Simulation summary

[HSE06] Cs2AuPO4 (C2/m): computed lowest direct bandgap = 3.08 eV
[HSE06] TaSbO4 (Pna2_1, no. 33): computed lowest direct bandgap = 4.18 eV, calculated density = 7.43 g cm⁻³; vs observed: band gap = 3.7 eV (powder, diffuse reflectance), density = 7.5 g/cm³ (stibiotantalite, single crystal, specific gravity)